PBEsol run on Co5TiS6 in No. 162 finished: bulk elastic modulus = 177 GPa
r2SCAN run on CuNiTe in No. 216 finished: N(E) within ~0.2 eV of EF = 0.511 states/eV per atom, average vF = 6.097 10⁵ m/s
rVV10 run on GeZr2S3Se3 in No. 156 finished: atomic volume = 23.6 Å³ per atom
B1WC run on Bi2O2Se in I4/mmm finished: atomic volume = 18.0 Å³ per atom; vs lab value: volume 18.49 Å³/atom (diffraction)
LDA run on ZnHgCd2STe3 in No. 38 finished: atomic volume = 29.6 Å³ per atom
r2SCAN run on Sr2Li3NaO4 in No. 8 finished: me* = 0.46 mₑ
LDA run on B1 cadmium sulfide, ε_biax = -1% in the (001) plane finished: theoretical band gap Eg = 0.00 eV; vs lab value: unstrained CdS (hexagonal, P63mc): band gap 2.42 eV
PBEsol run on Bi4LuYLi6 in No. 12 finished: atomic volume = 21.7 Å³ per atom
PBEsol run on LuNaTe2 in No. 164 finished: me* = 0.56 mₑ
vdW-DF2 run on BaV2O6 (barium metavanadate) in No. 21 (remark: doubtful: it includes the strain energy of another functional's geometry) finished: E_form = -2.98 eV atom⁻¹; vs lab value: formation enthalpy -2282 kJ/mol (298 K)
r2SCAN run on ZnBeTe2 in No. 115 finished: volumetric mass density = 5.359 g/cc, average nearest-neighbor distance = 2.517 angstrom, mean nearest-neighbour (NN) distance of zinc for a coordination number of 4 = 2.622 angstrom, mean nearest-neighbour (NN) distance of beryllium for a coordination number of 4 = 2.482 angstrom
HSE06 run on GaLuK2O4 in No. 10 finished: theoretical band gap Eg = 4.25 eV